Simulation summary

- orthorhombic SnCdSSe (Pmm2, orthorhombic), at 2 GPa: r2SCAN+rVV10 cell length a 3.929 Å, length of lattice vector b 4.034 Å, unit-cell parameter c 11.55 Å, volumetric mass density 6.205 g/cm³, average distance from each atom to its closest neighbor 2.682 Å, shortest S–X distance (X in the first shell) 2.554 Å
- monoclinic C2H4N2O2 (P21/c, monoclinic), at 6 GPa: HSE06+D3 cell length a 3.146 Å, length of lattice vector b 5.797 Å, unit-cell parameter c 8.440 Å, volumetric mass density 1.993 g/cm³, average distance from each atom to its closest neighbor 1.102 Å, shortest H–X distance (X in the first shell) 1.044 Å; vs measured: C2H4N2O2 (P21/c): a = 3.493, b = 6.195, c = 8.952 Å (single crystal, 100 K, single-crystal X-ray diffraction, on the paper's own axes)
- rhombohedral Al2CuTi2 (R3m, rhombohedral), -1% uniaxial strain along [0001]: r²SCAN cell length a 2.882 Å, unit-cell parameter c 32.62 Å, volumetric mass density 4.527 g/cm³, average distance from each atom to its closest neighbor 2.684 Å, shortest Al–X distance (X in the first shell) 2.559 Å, maximum first-shell Al–neighbour separation r_max 2.882 Å
- La4Cu4As3P (Imm2), at 1.5 GPa: r²SCAN cell length a 4.099 Å, length of lattice vector b 17.10 Å, unit-cell parameter c 7.109 Å, volumetric mass density 7.101 g/cm³, average distance from each atom to its closest neighbor 2.613 Å, shortest P–X distance (X in the first shell) 2.298 Å
- orthorhombic PtIr7 (Fmm2, orthorhombic), +1.5% uniaxial strain along [001]: r²SCAN cell length a 5.455 Å, length of lattice vector b 8.894 Å, unit-cell parameter c 9.616 Å, volumetric mass density 21.93 g/cm³, average distance from each atom to its closest neighbor 2.714 Å, shortest Pt–X distance (X in the first shell) 2.727 Å
- orthorhombic CuC2N3 (Pnma, orthorhombic), -1% biaxial strain in the (001) plane: r²SCAN cell length a 15.21 Å, length of lattice vector b 3.444 Å, unit-cell parameter c 6.160 Å, volumetric mass density 2.669 g/cm³, average distance from each atom to its closest neighbor 1.295 Å, shortest Cu–X distance (X in the first shell) 1.804 Å
- monoclinic AlGa2ScN4 (Pm, monoclinic), at 2 GPa: r²SCAN cell length a 5.188 Å, length of lattice vector b 3.233 Å, unit-cell parameter c 5.617 Å, volumetric mass density 4.713 g/cm³, average distance from each atom to its closest neighbor 1.926 Å, shortest Ga–X distance (X in the first shell) 1.913 Å
- orthorhombic NiLa2Sb (Pnma, orthorhombic), -1% uniaxial strain along [001]: r²SCAN cell length a 8.297 Å, length of lattice vector b 4.604 Å, unit-cell parameter c 11.62 Å, volumetric mass density 6.854 g/cm³, average distance from each atom to its closest neighbor 2.719 Å, shortest La–X distance (X in the first shell) 2.670 Å; vs measured: NiLa2Sb (Pnma): a = 8.256, b = 4.522, c = 11.955 Å (powder and single-crystal X-ray diffraction, on the paper's own axes)